First-principles data

compound, symmetry, functional, result, lab value
K2Th2S5, Cmce, r2SCAN+rVV10, quadrupole coupling size (Th) 508 MHz; highest NQR line (Th) 152 MHz, -
tetragonal lithium tetrahydridoberyllate, I-42m, r2SCAN, quadrupole coupling size (Be) 0.077 MHz; highest NQR line (Be) 0.039 MHz; field gradient Vzz (H) 0.84 ×10²¹ V/m²; field gradient's asymmetry (H) 0.55; quadrupole coupling size (H) 0.058 MHz; highest NQR line (H) 0.052 MHz, -
orthorhombic BaPdAg2, Cmcm, r2SCAN, quadrupole coupling size (Pd) 166 MHz; highest NQR line (Pd) 49.4 MHz; field gradient Vzz (Ag) 8.66 ×10²¹ V/m²; field gradient's asymmetry (Ag) 0.10, -
cubic GaMo4Te8, F-43m, r2SCAN+rVV10, quadrupole coupling size (Mo) 1.16 MHz; highest NQR line (Mo) 0.326 MHz, -
monoclinic NaMgPSO3·9H2O, P2_1, r2SCAN+rVV10, quadrupole coupling size (S) 25.8 MHz; highest NQR line (S) 12.9 MHz, -
hexagonal CsGa3(SeO3)2F6, P6_3mc, r2SCAN, quadrupole coupling size (Ga) 31.8 MHz; highest NQR line (Ga) 15.9 MHz, -
SrLaCuSi3, Fmmm, r2SCAN, quadrupole coupling size (La) 8.10 MHz; highest NQR line (La) 1.73 MHz; field gradient Vzz (Cu) 4.88 ×10²¹ V/m²; field gradient's asymmetry (Cu) 0.04; quadrupole coupling size (Cu) 26.0 MHz; highest NQR line (Cu) 13.0 MHz, -
rhombohedral germanium(II) sulfide, R3m, r2SCAN+rVV10, quadrupole coupling size (S) 3.64 MHz; highest NQR line (S) 1.82 MHz, -
monoclinic In2Mo2O7(SeO3)2·H2O, C2/c, r2SCAN, quadrupole coupling size (Mo) 6.31 MHz; highest NQR line (Mo) 1.70 MHz; field gradient Vzz (H) 3.46 ×10²¹ V/m²; field gradient's asymmetry (H) 0.10; quadrupole coupling size (H) 0.239 MHz; highest NQR line (H) 0.186 MHz, -
rhombohedral LiY2TaO6, R3, r2SCAN, quadrupole coupling size (Ta) 702 MHz; highest NQR line (Ta) 150 MHz, -
orthorhombic NiRuZnAl, Pmmm, r2SCAN, quadrupole coupling size (Ru) 29.6 MHz; highest NQR line (Ru) 8.40 MHz; field gradient Vzz (Zn) 3.65 ×10²¹ V/m²; field gradient's asymmetry (Zn) 0.54; quadrupole coupling size (Zn) 10.8 MHz; highest NQR line (Zn) 3.07 MHz, -
BaPd4BiP2, P4/mmm, r2SCAN, quadrupole coupling size (Bi) 81.1 MHz; highest NQR line (Bi) 13.5 MHz; field gradient Vzz (P) -1.71 ×10²¹ V/m²; field gradient's asymmetry (P) 0.00, -
rhombohedral Li8ThO6, R-3, r2SCAN, quadrupole coupling size (O) 1.64 MHz; highest NQR line (O) 0.486 MHz, -
orthorhombic ZrZnIn, Cmmm, r2SCAN, quadrupole coupling size (In) 234 MHz; highest NQR line (In) 36.2 MHz, -
barite-type barium chromate(VI), -, r2SCAN, quadrupole coupling size (Cr) 5.57 MHz; highest NQR line (Cr) 2.80 MHz, "quadrupole coupling = 4.9 MHz (for Cr, for ⁵³Cr, at room temperature, by nuclear magnetic resonance, on a powder)"
orthorhombic C4H8ClLiO2, P2_12_12_1, r2SCAN+rVV10, quadrupole coupling size (Cl) 4.45 MHz; highest NQR line (Cl) 2.45 MHz, -